{"compound": "Sr4Al3GaSi4H4", "space_group": "P3m1, #156", "method": "DFT-r2SCAN", "formation energy from the elements [eV/atom]": -0.52}
{"compound": "Hf2ZrTiN4", "space_group": "Cmmm, #65", "method": "PET-MAD-S 1.6 (machine-learned potential)", "formation energy from the elements [eV/atom]": -1.94}
{"compound": "B20 AuBe", "method": "AM05", "remark": "doubtful: it includes the strain energy of another functional's geometry", "formation energy from the elements [eV/atom]": -0.20}
{"compound": "HfTi3N4", "space_group": "C2/m", "method": "DFT-r2SCAN", "formation energy from the elements [eV/atom]": -1.92}
{"compound": "chalcopyrite BeSiN2", "space_group": "I-42d", "method": "rSCAN", "remark": "doubtful: it includes the strain energy of another functional's geometry", "formation energy from the elements [eV/atom]": -1.45}
{"compound": "Hg2ZnSTe2", "space_group": "Imm2, #44", "method": "PBE+D3", "remark": "doubtful: it includes the strain energy of another functional's geometry", "formation energy from the elements [eV/atom]": -0.32}
{"compound": "In3Ga2Te3Se2", "space_group": "C2/m", "method": "DFT-PBE", "formation energy from the elements [eV/atom]": -0.31}
{"compound": "ZrHfTi2O8", "space_group": "C222", "method": "DFT-PBE", "formation energy from the elements [eV/atom]": -3.27}
{"compound": "Sc2In3Al2N7", "space_group": "R3m, #160", "method": "DFT-PBEsol", "formation energy from the elements [eV/atom]": -0.83}
{"compound": "HfZrNbGeO8", "space_group": "Pm, #6", "method": "revPBE", "remark": "doubtful: it includes the strain energy of another functional's geometry", "formation energy from the elements [eV/atom]": -2.46}
{"compound": "Zr4Sc2GaTe2", "space_group": "Amm2, #38", "method": "PET-OMat-S (machine-learned potential)", "formation energy from the elements [eV/atom]": -0.63}
{"compound": "reidite (zirconium orthosilicate)", "method": "SevenNet-0 (machine-learned potential)", "formation energy from the elements [eV/atom]": -3.05, "experiment": "ZrSiO4 (zircon, I41/amd): formation enthalpy -2035.5 kJ/mol, or -3.5161 eV/atom (298 K, drop solution calorimetry)"}
{"compound": "ordered WSe0.5Te1.5", "space_group": "Pm, #6", "method": "r2SCAN+D3(BJ)", "formation energy from the elements [eV/atom]": -0.23}
{"compound": "Sn2SiGeS8", "system": "free-standing 2D crystal", "method": "DFT (LDA)", "remark": "doubtful: it includes the strain energy of another functional's geometry", "formation energy from the elements [eV/atom]": -0.45}
{"compound": "Cd4Zn2TeS5", "space_group": "C2", "method": "PET-MAD-S 1.6+D3(BJ) (machine-learned potential)", "formation energy from the elements [eV/atom]": -0.83}
{"compound": "DyLaRu6BC3", "space_group": "P-6m2, #187", "method": "r2SCAN+D3(BJ)-ATM", "remark": "doubtful: the cell isn't fully relaxed", "formation energy from the elements [eV/atom]": -0.09}
{"compound": "InGaSeTe", "space_group": "P3m1", "system": "sheet, 1 layer", "method": "DFT (LDA)", "formation energy from the elements [eV/atom]": -0.32}
{"compound": "IrPtGe2", "space_group": "Pmn2_1, #31", "method": "DFT-PBEsol", "formation energy from the elements [eV/atom]": -0.46}
{"compound": "corundum-type gallia", "method": "r2SCAN+rVV10", "remark": "doubtful: it includes the strain energy of another functional's geometry", "formation energy from the elements [eV/atom]": -2.17, "experiment": "Ga2O3 (C2/m): formation enthalpy -1083.5 kJ/mol (298 K)"}
{"compound": "MgCuAl2", "space_group": "Cmcm, #63", "method": "DFT-PBEsol", "formation energy from the elements [eV/atom]": -0.18, "experiment": "formation enthalpy -63.3 kJ/mol, or -0.164 eV per atom"}
{"compound": "BiTaN2S", "space_group": "P-6m2", "method": "DFT-r2SCAN", "formation energy from the elements [eV/atom]": -0.45}
{"compound": "scheelite-type strontium molybdate(VI)", "method": "DFT-PBE", "formation energy from the elements [eV/atom]": -2.59, "experiment": "formation enthalpy -370 kcal/mol (298 K)"}
{"compound": "InGa5Te6", "space_group": "Cm, #8", "method": "PBE+D3(BJ)", "formation energy from the elements [eV/atom]": -0.30}
{"compound": "In2Ga2AsSb3", "space_group": "Amm2, #38", "method": "DFT-PBE", "remark": "doubtful: it includes the strain energy of another functional's geometry", "formation energy from the elements [eV/atom]": -0.13}
{"compound": "InGaAl4N6", "space_group": "Cm, #8", "method": "DFT-PBEsol", "formation energy from the elements [eV/atom]": -1.07}
{"compound": "ZnSnTe3", "space_group": "R3m, #160", "method": "DFT-PBE", "remark": "doubtful: it includes the strain energy of another functional's geometry", "formation energy from the elements [eV/atom]": -0.13}
{"compound": "ZrFe6Si6", "space_group": "P6/mmm", "method": "DFT (LDA)", "remark": "not the ground state; doubtful: it includes the strain energy of another functional's geometry", "formation energy from the elements [eV/atom]": -0.64}
{"compound": "VTaC2", "space_group": "R-3m, #166", "method": "DFT-r2SCAN", "formation energy from the elements [eV/atom]": -0.64}
{"compound": "Ti2TaNi3Ge3", "space_group": "Amm2, #38", "method": "DFT-r2SCAN", "remark": "doubtful: it includes the strain energy of another functional's geometry", "formation energy from the elements [eV/atom]": -0.57}
{"compound": "ordered Ge0.5Si0.5O2", "space_group": "Pmn2_1, #31", "method": "SevenNet-0 (machine-learned potential)", "formation energy from the elements [eV/atom]": -2.12}
{"compound": "GeSi2N4", "space_group": "Pm, #6", "method": "LAK", "remark": "doubtful: it includes the strain energy of another functional's geometry", "formation energy from the elements [eV/atom]": -0.88}
{"compound": "ordered In0.5Ga1.5O3", "space_group": "Cm, #8", "method": "DFT-PBEsol", "formation energy from the elements [eV/atom]": -1.87}